Computed values

When HfSSe in #10 is calculated with HSE06@PBE, the calculated band gap is 1.15 eV.
We ran PW91 on the t-ZrO₂(100) surface (7.2-Å-thick slab) and found that its E_vac − E_CBM is 2.40 eV. As measured, ZrO2 (phase not stated) has an electron affinity of 2.07 eV.
When a neutral C vacancy (V_C) in K₂PdC₂ in #164 (pure-element reservoirs, 30-atom supercell) is calculated with vdW-DF-cx (remark: doubtful: it includes the strain energy of another functional's geometry), the formation enthalpy is 3.09 eV.
When a slab model of the (100) surface of Pd₂InSb (roughly 8 angstroms thick, using the ordered phase's crystallographic axes, outermost indium atoms replaced by tin) is calculated with DFT-PBE, the average nearest-neighbor distance is 2.717 Å, the thickness between the outermost atoms is 5.447 Å and the substituent–host NN distance in the slab is 2.753 Å.
When the ZnS₂(001) surface in #205 (12.0-Å-thick slab) is calculated with DFT (LDA), the E_vac − E_CBM is 4.16 eV.
We ran DFT-PBE on a neutral F interstitial in KAuF4 in I4/mcm (24-atom cell) and found that its calculated largest energy gap near the Fermi level is 1.227 eV and its calculated HOMO-LUMO energy gap ΔEHL is 0.503 eV.
When a neutral Pt-on-Se antisite (site 3 of 3) in SnPtSSe3 in P3m1 (24-atom cell, from the pure elements) is calculated with MACE-MPA-0 (machine-learned potential) (remark: doubtful: it includes the strain energy of another functional's geometry), the formation enthalpy is 0.86 eV.
When a free-standing 2D crystal of orthorhombic Sb₂Se₃ (1-layer slab) is calculated with PET-OMat-S+D3(BJ) (machine-learned potential), the ΔHf is -0.14 eV atom⁻¹.
We ran DFT-PBE on an O atom occupying a N lattice site (O_N) in TiN (6.25% O substitution) and found that its mean density of states in a window of roughly ±0.4 eV centred on EF is 0.421 states/eV per atom.
We ran DFT (LDA) on B substituting for Si (next to 1 C) in SnSi2CGe2 in P3m1 (under -2% of biaxial strain in the (0001) plane (on the ordered crystal's own axes), 5.56% B) and found that its calculated HOMO-LUMO energy gap ΔEHL is 0.000 eV.
When HgMg₃Zn₂S₄Se₂ in #8 is calculated with DFT (r2SCAN), the ρ_calc is 4.118 g/cm^3, the average nearest-neighbor distance is 2.428 Å, the a-axis length is 21.13 Å, the b is 4.015 Å, the cell parameter along the c axis is 6.563 Å and the β (conventional cell) is 90.07 degrees.
We ran DFT (LDA) on Y2ScIn3AlGaN8 in Cm and found that its atomic volume is 11.7 Å^3/atom.
When Ge₃SSeTe in #8 is calculated with HSEsol, the calculated largest energy gap near the Fermi level is 0.583 eV and the calculated HOMO-LUMO energy gap ΔEHL is 0.583 eV.
When a Sb atom occupying a S lattice site (Sb_S) (site 1 of 4) in Zn₃S₂Se in #8 (8.33% Sb substitution) is calculated with DFT-PBEsol, the calculated largest energy gap near the Fermi level is 1.071 eV and the calculated HOMO-LUMO energy gap ΔEHL is 0.000 eV.
We ran AM05 on a neutral Te vacancy (V_Te) in wurtzite MgTe (Te-rich case, periodic cell with 36 atoms) (remark: doubtful: it includes the strain energy of another functional's geometry) and found that its formation enthalpy is 3.41 eV.
We ran DFT-PBEsol on PdTeSe in #156 and found that its mean density of states in a window of roughly ±0.4 eV centred on EF is 0.419 states/eV per atom.
We ran PET-OMat-S (machine-learned potential) on Be2CdZnTe2Se2 in Cm and found that its Voigt–Reuss–Hill shear modulus is 27.52 GPa, its aggregate Young's modulus Y (VRH) is 70.11 GPa, its highest Γ-point phonon frequency of the simulation cell is 469.9 cm-1 and its ΔE_mix vs. Cm Be₂CdZnTe₄ and Cm Be₂CdZnSe₄ is 24.38 meV atom⁻¹.
When tetragonal BaO₂ is calculated with DFT-PBE, the atomic volume is 17.2 Å^3/atom. Experimentally, BaO2 (I4/mmm) has a volume of 16.33 Å³/atom (diffraction).
When Pb4Sn2Se4TeS in Amm2 is calculated with DFT-PBEsol, the ΔE_mix vs. I4mm Pb₂SnSe₂Te and I4mm Pb₂SnSe₂S is 10.57 meV atom⁻¹.
When a slab model of the (110) surface of CoFe (thickness ≈ 10 Å, Al substituted for the outermost Fe) is calculated with DFT-PBEsol, the work function is 4.78 eV.
When Fe₄HfMnO₈ in #216 is calculated with PW91 (remark: not the ground state), the net magnetic moment μ is 1.55 μB per atom.
When the beta-FeP₄(001) surface in #15 (13.7-Å-thick slab) is calculated with DFT-PBEsol (remark: doubtful), the work function is 5.17 eV.
When a neutral O vacancy (V_O) (3-fold site) in K₃NbO₈ in #121 (24 atoms per supercell) is calculated with DFT (r2SCAN), the average outward relaxation of the first-neighbor shell around the defect is -0.809 Å and the max. displacement of host atoms is 0.810 Å.
We ran rev-vdW-DF2 on CsCl-type TaW and found that its mean density of states in a window of roughly ±0.4 eV centred on EF is 0.700 states/eV per atom, its Voigt–Reuss–Hill shear modulus is 82.80 GPa, its aggregate Young's modulus Y (VRH) is 223.9 GPa, its Poisson's ratio (Voigt–Reuss–Hill average) is 0.352, its polycrystalline longitudinal sound velocity is 4.484 km/s and its vt (polycrystal) is 2.142 km/s.
We ran rVV10 on a neutral Hf vacancy (V_Hf) in HfPtSe₂Te₂ in #156 (24 atoms per supercell) and found that its mean density of states in a window of roughly ±0.4 eV centred on EF is 0.416 states/eV per atom.
We ran DFT (r2SCAN) on D022 TaAl₃ in #139 and found that its mean density of states in a window of roughly ±0.2 eV centred on EF is 0.134 states/eV per atom.
When the (100) surface of TaVO5 in Pmn21 (9.4 Å film) is calculated with DFT-PBEsol, the calculated band gap is 1.57 eV.
When Hf₃ZrCN in #38 is calculated with DFT-PBEsol, the bulk modulus is 194 GPa.
We ran rSCAN on an O atom occupying a N lattice site (O_N) (site 2 of 2) in Ti₄AlN₃ MAX phase (16.7% O substitution) and found that its calculated HOMO-LUMO energy gap ΔEHL is 0.000 eV.
When the AlSc₂N₃(001) surface in #139 (19.6-Å-thick slab) is calculated with DFT (LDA), the ionization energy is 3.39 eV.
When the cubic HgTe(110) surface in #216 (11.5-Å-thick slab) is calculated with MACE-MPA-0 (machine-learned potential), the specific surface energy is 0.10 J m-2.
When Ni₃PtGeSi₃ in #6 is calculated with revTPSS (remark: doubtful: it includes the strain energy of another functional's geometry), the ΔHf is -0.54 eV atom⁻¹.